Computed values

Q: What does DFT (r2SCAN) give for C1 Mo1 N1 Nb1 in P3m1?
A: The resistivity times mean free path, ρλ (mean over directions) is 21.40 10⁻¹⁶ Ω m², the resistivity times mean free path, ρλ (in the basal plane) is 20.93 10⁻¹⁶ Ω m², the resistivity times mean free path, ρλ (along c) is 22.42 10⁻¹⁶ Ω m², the Poisson's ratio (Hill average) is 0.249, the longitudinal speed of sound in a polycrystal is 8.443 km/s and the transverse speed of sound in a polycrystal is 4.878 km/s.

Task: estimate the DFT (r2SCAN) result for Ge2 Ta1 Ti1 in R-3m.
Answer: resistivity times mean free path, ρλ (mean over directions) 12.96 10⁻¹⁶ Ω m², resistivity times mean free path, ρλ (in the basal plane) 12.79 10⁻¹⁶ Ω m², resistivity times mean free path, ρλ (along c) 13.32 10⁻¹⁶ Ω m², Poisson's ratio (Hill average) 0.309, longitudinal speed of sound in a polycrystal 4.956 km/s and transverse speed of sound in a polycrystal 2.606 km/s

Task: estimate the DFT-PBEsol result for Mo1 Nb1 V1 in I4mm.
Answer: resistivity times mean free path, ρλ (mean over directions) 6.190 10⁻¹⁶ Ω m², resistivity times mean free path, ρλ (in the basal plane) 5.601 10⁻¹⁶ Ω m², resistivity times mean free path, ρλ (along c) 7.841 10⁻¹⁶ Ω m², Poisson's ratio (Hill average) 0.399, longitudinal speed of sound in a polycrystal 5.626 km/s and transverse speed of sound in a polycrystal 2.308 km/s
As measured, Mo1 Nb1 V1 (alloy, Im-3m) has a Poisson's ratio of 0.375 (Hill average of constants from in-situ neutron diffraction).

Q: What does DFT-PBEsol give for Mo2 Ti1 in I4/mmm?
A: The resistivity times mean free path, ρλ (mean over directions) is 7.448 10⁻¹⁶ Ω m², the resistivity times mean free path, ρλ (in the basal plane) is 6.001 10⁻¹⁶ Ω m², the resistivity times mean free path, ρλ (along c) is 14.39 10⁻¹⁶ Ω m², the Poisson's ratio (Hill average) is 0.305, the longitudinal speed of sound in a polycrystal is 6.227 km/s and the transverse speed of sound in a polycrystal is 3.299 km/s.